| crystal | space group | system | method | remark | result | experimental value |
|---|---|---|---|---|---|---|
| In3Al4P4As3 | R3m | - | MS1 | - | cell volume per atom 23.9 Å^3/atom | - |
| ZnBe$_2$SSe$_2$ | Cmc2$_1$, #36 | - | PBEsol | - | cell volume per atom 17.5 Å^3/atom | - |
| TlCdF2Cl | P4mm | - | r2SCAN+rVV10 | - | cell volume per atom 20.8 Å^3/atom | - |
| Zr$_2$CSn | R$\bar{3}$m, #166 | - | vdW-DF2 | - | computed energy gap 0.00 eV | - |
| AlBN$_2$ | Cm, #8 | - | rev-vdW-DF2 | - | cell volume per atom 9.1 Å^3/atom | - |
| CsNaLiTaS4 | I-4 | - | Hartree-Fock | - | aggregate shear-wave velocity V$_S$ 1.710 km s⁻¹; Debye temperature from elastic wave velocities 180.9 K | - |
| InZr$_4$AlC$_2$ | P$\bar{6}$m2, #187 | on the lattice of MgZr4InC2 | r2SCAN+rVV10 | - | density of electronic states g(E) within roughly 0.2 eV on either side of the Fermi level 0.285 states/eV per atom | - |
| niobium metal (Nb) | Im$\bar{3}$m, #229 | -1.5% uniaxial strain along [001] | vdW-DF2 | - | cell volume per atom 19.1 Å^3/atom | unstrained Nb (Im-3m): volume = 18.56 Å³/atom (diffraction) |
| D022 titanium trialuminide | I4/mmm, #139 | - | HSE06 | - | cell volume per atom 15.7 Å^3/atom | - |
| Ti6O | P-31m | -2% uniaxial strain along [11-20] | HSE06 | - | lowest q = 0 optical phonon frequency ν$_{opt}$ (minus sign if imaginary) 173.2 cm⁻¹ | - |
| PtTa$_2$ | I4/mmm, #139 | - | AM05 | - | computed energy gap 0.00 eV | - |
| TaHfSe$_4$ | C2/m, #12 | - | rVV10 | - | density of electronic states g(E) within roughly 0.4 eV on either side of the Fermi level 0.377 states/eV per atom | - |
| CsRbInGaO4 | I-4 | - | r2SCAN | without LO-TO splitting | highest Γ-point phonon frequency 741 cm⁻¹ | - |
| Ga$_3$InAs$_2$Sb$_2$ | Amm2, #38 | at 2 GPa | HSE06 | - | computed minimum direct band gap 0.363 eV | - |
| ScLu$_3$C$_2$F$_4$ | Cm, #8 | - | r2SCAN | - | formation energy -2.66 eV per atom | - |
| TeSeO$_4$ | Pmc2$_1$, #26 | - | r2SCAN+D3(BJ) | doubtful | m$_h$* (harmonic average over directions) 3.603 m_e | - |